Simulation summary

Mn₃Ir, (0001) surface slab, ~8 Å thick, outermost Mn replaced by Mg | DFT (LDA) | density of states N(E) averaged over approximately E_F ± 0.2 eV: 0.916 states/eV per atom
CdF₂, (111) surface slab, thickness ≈ 10 Å | DFT-PBE | VBM depth below vacuum: 8.28 eV
In₂Al₅ (100) (C2/m, No. 12), 8.9-Å-thick slab | PET-OMat-S (machine-learned potential) | E_surf: 0.72 J/m²
umangite (Cu₃Se₂), P(Se) center, 12.5% P substitution | DFT-PBEsol (remark: doubtful: the average over energy may be far from the value at the Fermi level itself, and can even change the other way) | density of states N(E) averaged over approximately E_F ± 0.4 eV: 0.533 states/eV per atom
PbMnCl2I2 (P2/m) | DFT-PBE | calculated energy gap: 1.82 eV
B2 PdCu (Pm-3m), (110) surface, 12.8 Å film | WC | calculated energy gap: 0.00 eV; vs lab value: bulk PdCu (Pm-3m): band gap 0 eV (metallic, no gap)
MgO, (001) surface slab, ~10 Å thick, outermost Mg replaced by Ge | DFT (r2SCAN) | calculated energy gap: 2.20 eV
CaMn₂PAs (11-20) (P3m1, No. 156), 3.7-Å-thick slab | MACE-MPA-0 (machine-learned potential) | E_surf: 1.01 J/m²
In₆Te₃Se₂S (Cm, No. 8), two-dimensional (2D) nanosheet, layer number N = 1 | PBE+D3(BJ) | cleavage energy E_cl: 0.50 J/m²
nickeline (NiAs) (P6₃/mmc, No. 194), (10-10) face, 9.5-Å-thick slab | DFT (LDA) (remark: doubtful: it includes the strain energy of another functional's geometry) | E_surf: 1.10 J/m²
hexagonal close-packed Zr (0001), 10.2-Å-thick slab | WC | density of states N(E) averaged over approximately E_F ± 0.2 eV: 1.545 states/eV per atom
MgCdZn2Te4 (Cm), (010) surface, 11.2 Å film | DFT-PBE | average nearest-neighbor distance: 2.689 angstrom | distance between the top and bottom atomic planes of the slab: 9.512 angstrom | shortest interatomic distance d_min: 2.609 angstrom
Ta₂WMoP₄ (Amm2, No. 38) | DFT (r2SCAN) | density of states N(E) averaged over approximately E_F ± 0.4 eV: 0.326 states/eV per atom
Hf₃Ru₃As₂P (P3, No. 143) | DFT-PBE | density of states N(E) averaged over approximately E_F ± 0.4 eV: 0.485 states/eV per atom
CaZrAl₂Pb₂ (100) (I4mm, No. 107), 4.3-Å-thick slab | DFT-PBEsol | calculated energy gap: 0.00 eV
SnBiSbTe₄ (R3m, No. 160), neutral Va(Sb) center, supercell size: 28 atoms | rev-vdW-DF2 | mean outward relaxation of the nearest neighbours around the defect: -0.010 angstrom | maximum host-atom displacement: 0.203 angstrom
In₂GaPAs₂ (010) (Cm, No. 8), 4.2-Å-thick slab | WC | VBM depth below vacuum: 5.16 eV
Y₃Au₂ (P4/mbm, No. 127), neutral Hᵢ center, supercell size: 30 atoms | DFT-PBEsol | maximum host-atom displacement: 0.173 angstrom
BaSrTi2O6 (Fm-3m) | DFT-PBE | mean atomic volume: 12.8 A^3/atom
rhombohedral GaF₃ | hybrid DFT (HSE06) | calculated energy gap: 6.89 eV; vs lab value: band gap 9.8 eV
ordered Al₀.₅In₀.₅ (P4/mmm, No. 123), Zn(In) center, on 1 of 16 sublattice sites | DFT-PBE | density of states N(E) averaged over approximately E_F ± 0.4 eV: 0.475 states/eV per atom
W₃Ge₂Si₄ (001) (C2/m, No. 12), 9.0-Å-thick slab | rSCAN (remark: doubtful: it includes the strain energy of another functional's geometry) | E_surf: 2.74 J/m²
PdTa₂Se₅ (Cmcm, No. 63), two-dimensional (2D) nanosheet, layer number N = 1 | optB88-vdW | density of states N(E) averaged over approximately E_F ± 0.2 eV: 0.217 states/eV per atom
HfCoNiSi₂ (C2/m, No. 12) | DFT-PBEsol | E_f: -0.82 eV atom⁻¹
YSeH (P-6m2), (11-20) surface, 3.8 Å film | DFT-PBEsol | EA: 4.75 eV
ordered Sn₀.₅Si₀.₅O₂ (100) (P-42₁m, No. 113), 9.1-Å-thick slab | DFT-PBEsol (remark: doubtful: it includes the strain energy of another functional's geometry) | E_surf: 1.30 J/m²
4H-Ge (0001), 20.0 Å layer with hydrogen surface passivation | HSEsol | VBM depth below vacuum: 4.70 eV
SiC (P3m1), Mo substituting for Si (site 2 of 5), 1 in 20 | DFT (LDA) (remark: doubtful) | net spin magnetic moment per cell: 0.249 Bohr magnetons | maximum atom-resolved spin moment: 0.205 Bohr magnetons
TiW₂ (100) (Fmmm, No. 69), 4.8-Å-thick slab | DFT-PBE | E_surf: 3.02 J/m²
L12 PtAu₃, Zn(Pt) center, on 1 of 8 sublattice sites | SCAN (remark: doubtful: it includes the strain energy of another functional's geometry) | ΔE_sub: -1.13 eV
TiMoC (P3m1) | DFT-PBEsol | lowest ω_opt(Γ) (< 0 if imaginary): 178.6 cm-1
VSnS₃Se (P2₁/m, No. 11) | PBE+D3(BJ) | net magnetization: 0.14 μB per atom